Ni2FeTa (#123); LDA; calculated band gap 0.00 eV
Mg4CaBaAs4 (#67); PBEsol+D3(BJ); calculated band gap 0.43 eV
Al3CuRu (#107); r2SCAN; calculated band gap 0.00 eV
AlB4N5 (I-4), -3% uniaxial strain along [001]; HSE06; calculated band gap 5.04 eV
NbHf4C5 (#87); HSE06; calculated band gap 0.00 eV
Pt3TcO6 (#65), +3% (010) biaxial strain, out-of-plane dimension fixed; HSE06; calculated band gap 0.00 eV
ramsdellite titanium dioxide (#62), -1.2% [001] uniaxial strain; r²SCAN+D3(BJ); calculated band gap 2.97 eV [measured: unstrained TiO2 (anatase, I41/amd): band gap = 3.2 eV (bulk)]
La3MgO (#221), +2% [001] uniaxial strain; WC; calculated band gap 0.00 eV
rubidium tetrachloromanganate(II) (#139); HSE06; calculated band gap 3.95 eV
GaVF3 (#221), +2% (001) biaxial strain, out-of-plane dimension fixed; PBEsol+DMFT; calculated band gap 2.73 eV
Na4TeO5 (#79); PBEsol; calculated band gap 1.72 eV
SnPt2SSe5 (P3m1); LDA+SOC; calculated band gap 0.00 eV
C18H10Cl2O2S2 (#2), +1.5% [100] uniaxial strain; mBEEF; calculated band gap 1.56 eV [measured: unstrained C18H10Cl2O2S2 (P-1): optical gap = 2.08 eV (295 K, optical spectroscopy)]
CrCoPt2 (P4/mmm), +3% biaxial strain in the (001) plane; r2SCAN; calculated band gap 0.00 eV
Zr27O49 (#156), +0.8% (11-20) biaxial strain; HSE06; calculated band gap 0.39 eV
fluorosilane (#14); HSE06+D3; calculated band gap 7.61 eV
Mg2V3HfC2 (#156); PBEsol; calculated band gap 0.00 eV
Ag2Mg2Sr (#139); rev-vdW-DF2; calculated band gap 0.00 eV
PbFI, sheet, uniaxially strained in-plane by +2%, normal to a shortest lattice vector; r2SCAN; calculated band gap 2.65 eV
Sn3PdRh2La2 (#38), +2% (001) biaxial strain; MVS; calculated band gap 0.00 eV
Co3Cr (#139), -0.5% (001) biaxial strain; PBEsol (remark: doubtful); calculated band gap 0.00 eV
Sn7S5Se2 (C2/m), on the lattice of Pb7S5Se2; r2SCAN; calculated band gap 0.00 eV
BiScBa2O2Te3 (#8); TASK; calculated band gap 2.65 eV
GaZnCd4N2 (#187), at the lattice parameters of Co4ZnGaN2; HSE06; calculated band gap 0.00 eV
Ni3Rh3IrMo (#115); WC; calculated band gap 0.00 eV
MoTiS4 (#187), +2% (0001) biaxial strain; rev-vdW-DF2; calculated band gap 0.00 eV
rhombohedral calcium uranate; M06-SX; calculated band gap 4.54 eV
infinite-layer nickelate NiGdO2, under 4 GPa pressure; PBEsol+U; calculated band gap 0.00 eV
Nb2MoO8 (Cmm2), at 5 GPa; DD-RSH-CAM; calculated band gap 3.20 eV
Cs2GeClBr3 (#71), -1% (001) biaxial strain; HSE06; calculated band gap 1.86 eV
Nb2Mg3S8 (#12); AM05; calculated band gap 1.69 eV
AgScSe2 (#164), +2.25% (10-10) biaxial strain; LDA; calculated band gap 0.42 eV